HSE06 gives LuInS₂ (R-3m, no. 166) a theoretical minimum vertical gap between the valence and conduction bands of 2.55 eV. HSE06+D3 gives B₂O₃ (P2₁2₁2₁, no. 19) a theoretical minimum vertical gap between the valence and conduction bands of 8.11 eV, a D_calc of 1.85 g/cm3 and a decomposition energy ΔEd (compound minus competing phases) of 65 meV/atom. Measurements on B2O3 (amorphous) find a density of 1.8 g/cm³ (ambient conditions). HSE06 predicts that (NO2)SbF6 (Cmmm) has a theoretical minimum vertical gap between the valence and conduction bands of 6.16 eV. HSE06 predicts that HfMo2O8 (P-3m1) has a theoretical minimum vertical gap between the valence and conduction bands of 4.80 eV. HSE06 predicts that CoSiSe (P2₁/c, no. 14) has a theoretical minimum vertical gap between the valence and conduction bands of 1.50 eV. HSE06 predicts that CdAu2SnS4 (Pmma) has a theoretical minimum vertical gap between the valence and conduction bands of 0.92 eV. HSE06 gives CaCo₂O₄ (Fd-3m, no. 227) a theoretical minimum vertical gap between the valence and conduction bands of 4.29 eV. HSE06+D3 gives WSe₂ (P6₃/mmc, no. 194) a theoretical minimum vertical gap between the valence and conduction bands of 2.12 eV, a D_calc of 10.00 g/cm3 and a decomposition energy ΔEd (compound minus competing phases) of -637 meV/atom. In experiments on WSe2 (P63/mmc), the smallest direct gap is 1.69 eV (as the energy of the A exciton, extrapolated to 0 K, by reflectance contrast spectroscopy, on a flake 20 nm thick) and the density is 9.2 g/cm³. HSE06 predicts that SiC (Cmc21) has a theoretical minimum vertical gap between the valence and conduction bands of 3.70 eV. As measured, SiC (3C, F-43m) has a smallest direct gap of 6.0 eV (298 K). HSE06 predicts that HgAs2 (P41212) has a theoretical minimum vertical gap between the valence and conduction bands of 0.72 eV. r2SCAN+rVV10 predicts that LiCuB₃N₃I₂ (P2₁, no. 4) (NM calculation) has a theoretical minimum vertical gap between the valence and conduction bands of 2.70 eV. HSE06 gives HfGe₂N₄ (P-3m1, no. 164) a theoretical minimum vertical gap between the valence and conduction bands of 2.61 eV. HSE06 predicts that SrHfGeO₅ (C2/c, no. 15) has a theoretical minimum vertical gap between the valence and conduction bands of 5.47 eV and a theoretical fundamental gap including spin–orbit effects of 5.46 eV. HSE06 gives Tb₂MnVO₈ (I-4m2, no. 119) (remark: 4f levels left out) a theoretical minimum vertical gap between the valence and conduction bands of 3.35 eV and a theoretical fundamental gap including spin–orbit effects of 3.26 eV. HSE06 gives HgCd₂ZnSb₄ (P2₁, no. 4) a theoretical minimum vertical gap between the valence and conduction bands of 0.58 eV. r2SCAN+U predicts that BeVO2 (P3m1) has a theoretical minimum vertical gap between the valence and conduction bands of 2.74 eV.